Calculated properties

HSE12s predicts that Co4Pt4Ni (I4/mmm) has a net moment of 1.24 μB per atom. DFT (LDA) predicts that C₂₈H₂₂O₂S₄ (P2₁/c) (external pressure of 2 GPa) has a computed band gap of 0.98 eV. MS-B86bl gives Ti₃Sn (Pm3̄m) a volume of 18.0 Å³ per atom. DFT-PBEsol predicts that CaF2-type nickel disilicide has an energy of formation of -0.44 eV per atom. Experiment gives it a formation enthalpy of -87 kJ/mol. SevenNet-0 (machine-learned potential) predicts that MnAu₅Ag₂ (I4/mmm) (remark: without LO-TO splitting) has a top optical phonon of 135 cm⁻¹. vdW-DF predicts that Zn2AlO4 (I4/mmm) (remark: doubtful: it includes the strain energy of another functional's geometry) has an energy of formation of -1.70 eV per atom. rVV10 predicts that Sc₂SeO₅ (Aem2) has an energy of formation of -2.63 eV per atom. DFT-HSE06 predicts that InCoGaF₆ (C2) has a volume of 16.5 Å³ per atom. PET-OMat-S (machine-learned potential) predicts that RuBi2 (Fm-3m) has a lowest optical phonon at the zone centre (negative if imaginary) of 102.8 cm⁻¹. DFT-r2SCAN gives AgGaS₂ (silver gallium sulfide) (R3m) an onset of strong absorption (10 per μm) of 2.636 eV, a reflectance at 589 nm of 28.19 %, a refractive index at 589 nm of 3.248, an extinction coefficient at 589 nm of 0.212, a refractive index at 193 nm of 2.486 and an extinction coefficient at 193 nm of 1.896. As measured, AgGaS2 (chalcopyrite, I-42d) has a refractive index of 2.32. DFT-r2SCAN gives A15 V₃Co (ε_[110] = +3%, uniaxial) (remark: doubtful: the average over energy may be far from the value at the Fermi level itself, and can even change the other way) a density of states within about 0.2 eV of the Fermi level of 0.674 states/eV per atom. PBEsol+SOC predicts that MoPt₃Si₂ (P4/mmm) has a density of states within about 0.2 eV of the Fermi level of 0.632 states/eV per atom. DFT-HSE06 gives Zr₃Pd₂PtIn₃ (P6̄2m) (in the unit cell of Ti₃Pd₂PtIn₃) a computed band gap of 0.00 eV. DFT-PBEsol gives ZrB (zirconium monoboride) (Pnma) (in the unit cell of TiB) a bulk modulus of 373 GPa. MS2 gives ZrRuFePb (F4̄3m) a computed smallest direct gap of 0.420 eV. DFT-r2SCAN predicts that CaMgAu₂Si₂ (P3̄m1) has a volume of 19.1 Å³ per atom. PBEsol+DMFT gives KNiRhCl₆ (P3̄1m) a largest lasting moment of a d shell in the paramagnet of 1.824 μB and a largest instantaneous moment of a d shell of 1.869 μB. DFT-HSE06 gives RbIrSbO₆ (P312) a largest spin moment on one atom of 1.563 μB. DFT-r2SCAN gives BaZrAs2 (P63/mmc) (+1% biaxial strain in the (10-10) plane, other dimensions held) a mean distance to the nearest neighbour of 2.913 Å, a shortest distance from As to its first shell of neighbours of 2.795 Å and a longest distance from As to its first shell of neighbours of 2.804 Å. DFT-PBEsol gives Pd7Pb (Fm-3m) (at 8 GPa) a density of states within about 0.2 eV of the Fermi level of 1.197 states/eV per atom. DFT-PBEsol gives CdPb4S5 (I4/mmm) a mean electron mass of 0.24 electron masses. DFT-HSE06 predicts that scheelite-type scandium vanadate (I4₁/a) (ε_[110] = -0.8%, uniaxial) has a volume of 10.4 Å³ per atom. As measured, unstrained ScVO4 (I41/amd) has a volume of 11.79 Å³/atom (296 K, diffraction). DFT-r2SCAN predicts that Mg₂GeSiP₄ (I4̄) has a volume of 21.4 Å³ per atom. DFT-r2SCAN predicts that α-molybdenum diboride (P6/mmm) (-3% (112̄0) biaxial strain) has a density of states within about 0.2 eV of the Fermi level of 0.443 states/eV per atom, a mean Fermi velocity of 7.086 10⁵ m/s, an energy relative to the unstrained cell of 33.30 meV/atom and a mean in-plane stress, positive in tension of -21.02 GPa.